| crystal | symmetry | case | lab value | functional | remark | result |
|---|---|---|---|---|---|---|
| SrAg6As2 | No. 123 | - | - | PET-MAD-S 1.6 (machine-learned potential) | - | incompressibility 69 GPa |
| Mo3S2Te4 | P3m1 | - | - | r2SCAN+rVV10 | - | V/N 23 Å3/atom |
| C3F5AuClN | P21/m | - | - | rVV10 | doubtful | directional harmonic mean hole mass ⟨1/m_h*⟩⁻¹ 2.041 m_e |
| ordered SnSe0.5Te0.5 | No. 31 | +2.4% uniaxial strain along [100] | - | DFT (r2SCAN) | - | directional harmonic mean hole mass ⟨1/m_h*⟩⁻¹ 0.196 m_e |
| C4H8N2O3 | No. 4 | at 3 GPa | C4H8N2O3 (P21) at ambient pressure: optical gap = 4.95 eV (powder, 300 K, optical absorption onset) | HSE06+D3 | - | calculated E_gap 6.0 eV |
| CdHgZn2S4 | No. 39 | - | - | Stillinger-Weber (force field) | - | polycrystalline transverse sound velocity 2.264 km s⁻¹; Debye characteristic temperature from elastic data 268.7 K |
| Hf3Se4Te2 | C2/m | - | - | HSE06+D3(BJ) | - | calculated E_gap 0.5 eV |
| AgHg2GaTe4 | No. 121 | -2.25% biaxial strain in the (001) plane, other dimensions held | - | DFT (r2SCAN) | - | mean nearest-neighbour distance 2.677 Å; minimum distance from Ag to its nearest neighbors 2.744 Å; distance from Ag to its farthest first-shell neighbor 2.744 Å |